Simulation summary

Calculations on TiNbSb (space group I4mm) with r2SCAN yield a density of states within about 0.2 eV of the Fermi level of 0.557 states/eV per atom, a mean Fermi velocity of 3.912 10⁵ m/s, a Drude plasma energy (mean over directions) of 3.892 eV, a Drude plasma energy (in the basal plane) of 3.625 eV, a Drude plasma energy (along c) of 4.378 eV and a resistivity times mean free path, ρλ (mean over directions) of 15.30 10⁻¹⁶ Ω m².
With r2SCAN+D3(BJ)-ATM, we obtain for Sr2CuInO3S (space group P4/nmm) a computed band gap of 1.30 eV. In experiments on it, the band gap is 2.29 eV (powder, diffuse reflectance).
Calculations on Sn2PbSiO8 (space group C2/m) with r2SCAN yield a volume of 11.3 Å³ per atom.
Calculations on Zr3RhSi3Ge2 (space group P-62m) with HSE06 (remark: doubtful: it includes the strain energy of another functional's geometry) yield an energy of formation of -0.61 eV per atom.
Calculations on HfPt2Au (space group I4/mmm) (under biaxial strain of -0.5% in the (001) plane) with r2SCAN yield a volume of 16.6 Å³ per atom.
Calculations on MgHg2Se2Te (space group Imm2) with PET-OMat-S (machine-learned potential) yield a volume of 31.6 Å³ per atom.
With HSE06, we obtain for ScGaAl2N4 (space group Cmmm) a computed band gap of 3.47 eV.
Calculations on Tl2HgSiSe4 (space group I-42m) (pressurized to 0.5 GPa) with HISS+SOC yield a computed band gap of 1.33 eV.
Calculations on Hf4N4At3Br (space group Fmm2) with rVV10 yield a lowest optical phonon at the zone centre (negative if imaginary) of 34.46 cm⁻¹.
With PET-OMAD-S (machine-learned potential), we obtain for In2Ga2AsSb3 (space group P-4m2) a shear modulus (Hill average) of 23.78 GPa, a Young's modulus (Hill average) of 61.17 GPa, an elastic constant C11 of 84.65 GPa, an elastic constant C12 of 20.99 GPa, an elastic constant C13 of 37.27 GPa and an elastic constant C33 of 68.74 GPa.
With r2SCAN, we obtain for LuMgNO (space group P4/mmm) (under biaxial strain of +2% in the (110) plane) an energy relative to the unstrained cell of 10.95 meV/atom and a mean in-plane stress, positive in tension of 7.035 GPa.
Calculations on MgNi2Ga (space group P4/mmm) with SOGGA yield a volume of 12.4 Å³ per atom.
With HSE06, we obtain for InHgBi2Sb2 (space group Pm) a computed band gap of 0.00 eV.
With PBEsol, we obtain for BaSnSeTe (space group Pmm2) an energy of formation of -1.05 eV per atom.
Calculations on YNbO4 (space group P2/c) with r2SCAN+D3(BJ)-ATM yield a lowest optical phonon at the zone centre (negative if imaginary) of 140.6 cm⁻¹, a mean electronic relative permittivity of 4.558 and a long-wavelength refractive index (mean over directions) of 2.135.
With PET-OMat-S (machine-learned potential), we obtain for wolframite-type InVO4 a mean lattice thermal conductivity at 300 K of 5.474 W/(m K) and a mean lattice thermal conductivity at 300 K with a single isotope of each element of 5.478 W/(m K).
With r2SCAN, we obtain for Cr4In (space group I4/m) (remark: without LO-TO splitting) a top optical phonon of 318 cm⁻¹.
With LDA, we obtain for 2H-SiC a mean electronic relative permittivity of 7.054, a long-wavelength refractive index (mean over directions) of 2.656 and a birefringence (extraordinary less ordinary index) of 0.067. In experiments on it, the electronic permittivity is 6.84 (2H, along c) and the refractive index is 2.6686 (2H, at 500 nm). In experiments on SiC (phase not stated), the size of the birefringence is 0.043 (single crystal, at 589 nm).
With r2SCAN+D4+SOC, we obtain for K2Li2ThS4 (space group C2/m) (remark: doubtful) a hole mass (harmonic mean over directions) of 4.456 m_e.
Calculations on Li4S3OH4 (space group Pm) with HSE06 yield a mean distance from O to its nearest neighbour of 0.965 Å and a mean distance from S to its nearest neighbour of 1.341 Å.
Calculations on hexagonal InN (+3% [1-100]/[0001] shear strain) with GFN1-xTB (tight binding) yield an energy relative to the unstrained cell of 1.124 meV/atom and a shear stress of 0.688 GPa.
With r2SCAN, we obtain for BaTaNbO6 (space group Cm) a static permittivity of 14.8.
With HSE06, we obtain for SnSi7 (space group Pmm2) a computed band gap of 0.85 eV.
Calculations on Ni3Ge (space group P6_3/mmc) (under uniaxial strain of -2.4% in the [1-100] direction) with r2SCAN+rVV10 yield a density of states within about 0.2 eV of the Fermi level of 0.681 states/eV per atom, an energy relative to the unstrained cell of 5.258 meV/atom and a uniaxial stress, positive in tension of -6.401 GPa.